{"formula": "SnCl4", "sg": "P2/c", "case": "+0.8% biaxial strain in the (001) plane", "xc": "r²SCAN+D3(BJ)", "cell parameter a [Å]": 6.357, "b-axis lattice constant [Å]": 7.250, "lattice parameter c [Å]": 6.175, "ρ [g/cm3]": 3.217, "mean nearest-neighbor separation [Å]": 2.396, "minimum first-shell coordination distance d_min of Cl [Å]": 2.322}
{"formula": "NiCu", "sg": "P-6m2", "xc": "PBEsol", "remark": "doubtful", "cell parameter a [Å]": 2.467, "lattice parameter c [Å]": 20.44, "ρ [g/cm3]": 9.418, "mean nearest-neighbor separation [Å]": 2.460, "shortest interatomic distance involving Ni [Å]": 2.448}
{"formula": "WMoSe2Te2", "sg": "P3m1", "case": "+1.6% uniaxial strain along [1-100]", "xc": "rev-vdW-DF2", "cell parameter a [Å]": 3.457, "lattice parameter c [Å]": 27.04, "ρ [g/cm3]": 8.304, "mean nearest-neighbor separation [Å]": 2.614, "minimum first-shell coordination distance d_min of Mo [Å]": 2.556, "largest Mo–ligand distance in the first coordination shell [Å]": 2.733}
{"formula": "Ge3Si3N8", "sg": "Imm2, orthorhombic", "case": "ε_biax = +1% in the (001) plane", "xc": "r2SCAN", "cell parameter a [Å]": 5.688, "b-axis lattice constant [Å]": 5.713, "lattice parameter c [Å]": 7.918, "ρ [g/cm3]": 5.346, "mean nearest-neighbor separation [Å]": 1.860, "minimum first-shell coordination distance d_min of N [Å]": 1.797}
{"formula": "Sn3GeSi2N8", "sg": "C2", "case": "-0.8% uniaxial strain along [010]", "xc": "PBE", "cell parameter a [Å]": 9.896, "b-axis lattice constant [Å]": 7.141, "lattice parameter c [Å]": 6.863, "ρ [g/cm3]": 5.591, "mean nearest-neighbor separation [Å]": 1.822, "minimum first-shell coordination distance d_min of Ge [Å]": 1.905}
{"formula": "half-Heusler ScPtSb", "sg": "F-43m", "xc": "PBE", "cell parameter a [Å]": 6.391, "ρ [g/cm3]": 9.204, "mean nearest-neighbor separation [Å]": 2.768, "experiment": "a = 6.312 Å (powder)"}
{"formula": "GdMn4Zn8", "sg": "I4/mmm, tetragonal", "xc": "PBE+U", "cell parameter a [Å]": 8.775, "lattice parameter c [Å]": 5.323}
{"formula": "PbSrZr2O6", "sg": "Cmmm", "xc": "r2SCAN", "cell parameter a [Å]": 8.157, "b-axis lattice constant [Å]": 8.232, "lattice parameter c [Å]": 4.198, "ρ [g/cm3]": 6.755, "mean nearest-neighbor separation [Å]": 2.205, "shortest interatomic distance involving Pb [Å]": 2.652}
{"formula": "KScAg4O4", "sg": "I-4m2, tetragonal", "case": "5 GPa", "xc": "r2SCAN", "cell parameter a [Å]": 5.303, "lattice parameter c [Å]": 10.31, "ρ [g/cm3]": 6.640, "mean nearest-neighbor separation [Å]": 2.086, "minimum first-shell coordination distance d_min of Ag [Å]": 2.079, "largest Ag–ligand distance in the first coordination shell [Å]": 2.148}
{"formula": "Na2ZnBr4", "sg": "Pnma, orthorhombic", "case": "ε_biax = -0.8% in the (001) plane", "xc": "PBEsol", "cell parameter a [Å]": 14.31, "b-axis lattice constant [Å]": 8.457, "lattice parameter c [Å]": 6.740, "ρ [g/cm3]": 3.510, "mean nearest-neighbor separation [Å]": 2.548, "minimum first-shell coordination distance d_min of Na [Å]": 2.904, "experiment": "Na2ZnBr4 (Pnma): a = 14.463, b = 8.53, c = 6.766 Å (diffraction, on the paper's own axes)"}
{"formula": "Hf3FeAl2C", "sg": "Fd-3m, cubic", "xc": "PBE", "cell parameter a [Å]": 12.00}
{"formula": "HfTa2C3", "sg": "P-3m1, trigonal", "case": "-0.5% strain applied along the [1-100] axis", "xc": "PBEsol", "cell parameter a [Å]": 3.166, "lattice parameter c [Å]": 7.788, "ρ [g/cm3]": 14.11, "mean nearest-neighbor separation [Å]": 2.232, "minimum first-shell coordination distance d_min of Hf [Å]": 2.276, "largest Hf–ligand distance in the first coordination shell [Å]": 2.281}